DFT results

barium tantalum niobium oxide (Ba2TaNb4O9) in P4/mmm by r²SCAN, from the Fermi surface -> mean intraband plasma frequency 3.06 eV
Ni(NO3)2 in P21/c by r²SCAN+U -> average volume per atom 10.6 Å^3/atom [measured: Ni(NO3)2 (Pa-3): volume 10.85 Å³/atom (diffraction)]
Ag2ZnSiTe4 in I-4, temperature: 300 by Boltzmann equation in r²SCAN+rVV10 -> direction-averaged lattice contribution to the thermal conductivity at 300 K from Boltzmann transport theory at the r2SCAN level 1.01 W m-1 K-1, lattice thermal conductivity along the least conductive direction at 300 K (BTE, r2SCAN) 0.94 W m-1 K-1, κ_L,max/κ_L,min at 300 K (r2SCAN, BTE) 1.11, average relative linewidth ⟨Γ/ω⟩ at 300 K from the r2SCAN phonon Boltzmann equation 3.90 %, relative coherence contribution to the lattice thermal conductivity at 300 K (BTE, r2SCAN) 9.16 %
rhenium phosphide (ReP3) in Pnma by r²SCAN -> average volume per atom 15.5 Å^3/atom
SiAs2Te4 in R-3m by HSE06, intrinsic part, bands filled at 300 K -> σ_SH (HSE06) 1 ħ/e S/cm, unconventional spin Hall conductivity (HSE06, spin polarisation along the spin flow) 5 ħ/e S/cm
Ba2SrOs3Ir3B6 in I-4m2 by r²SCAN -> shear modulus 53 GPa, modulus of elasticity 136 GPa
Fe3InO6 in Ia-3 by r²SCAN+U -> maximum local magnetic moment 3.96 μB, saturation magnetisation μ_0M_s 0.00 T, lowest energy among non-FM spin configurations, referenced to FM -107 meV per magnetic atom
rhodium iridium sulfide (RhIrS3) in R-3 by r²SCAN+rVV10 -> average volume per atom 16.2 Å^3/atom
LuMo5ReSe2S6 in P1 by r²SCAN -> shear modulus 43 GPa, modulus of elasticity 112 GPa
silver copper aluminum telluride (AgCuAl2Te4) in I-4 by r²SCAN+rVV10 -> net magnetization 0.00 Bohr magnetons per atom
intermetallic Au2In3 in P63/mmc by r²SCAN -> enthalpy of formation -0.30 eV/atom
Co3CuAl4Si2 in P-3m1 by r²SCAN -> shear modulus 104 GPa, modulus of elasticity 259 GPa
Hg2SbF6 in I4/mmm by r²SCAN+rVV10 -> enthalpy of formation -1.84 eV/atom
intermetallic AgHg3 in Pm-3m by r²SCAN -> average volume per atom 21.9 Å^3/atom
Ca4LaBiTa2O12 in P1, temperature: 300 by Boltzmann equation in r²SCAN -> κ_l,avg at T = 300 K (r²SCAN) 1.76 W m-1 K-1, lattice thermal conductivity along the least conductive direction at 300 K (BTE, r2SCAN) 1.68 W m-1 K-1, κ_L,max/κ_L,min at 300 K (r2SCAN, BTE) 1.11, r2SCAN average phonon linewidth-to-frequency ratio at 300 K 4.2 %, relative coherence contribution to the lattice thermal conductivity at 300 K (BTE, r2SCAN) 31.49 %
lanthanum rhodium oxide (La6RhO12) in R-3 by Boltzmann equation in the hybrid HSE06 -> relative weight of the Wigner coherence term in κ_lat at 300 K (BTE with the HSE06 hybrid functional) 20.85 %, mean relative phonon linewidth at 300 K (BTE, HSE06) 4.14 %
YbMgB24C4 in Imm2 by r²SCANh -> calculated electronic band gap 0.86 eV
ScTi4C4O in P4/nmm by r²SCAN -> bulk modulus B 229 GPa
MAX-phase Ti2GaN, (10-12) face by r²SCAN -> γ_surf 2.15 J m-2
Co4Sb9As3 in R3, (12-32) face, no spin by r²SCAN+rVV10 (remark: may be polar) -> γ_surf 1.21 J m-2
Ba7Hf(BO3)6 in R-3 by r²SCAN -> bulk modulus B 60 GPa
Zn2Pt2SnO8 in Pnnm, temperature: 300 by Boltzmann equation in PBEsol -> PBEsol-BTE ⟨κ_lat⟩ at 300 K 13.78 W m-1 K-1, smallest principal value of the PBEsol BTE lattice thermal conductivity tensor at 300 K 6.19 W m-1 K-1, max/min anisotropy ratio of κ_lat at 300 K from Boltzmann transport calculations using the PBEsol functional 4.25, mean frequency-normalised phonon broadening at 300 K from Boltzmann transport with the PBEsol functional 1.25 %, coherence fraction κ_C/κ_L at 300 K (PBEsol, BTE) 2.28 %
CsTlZnSiTe4 in C2/c, (010) surface by r²SCAN -> γ_surf 0.02 J m-2
calcium cobalt rhodium oxide (CaCoRh2O5) in Cmcm by r²SCAN+U -> average volume per atom 10.8 Å^3/atom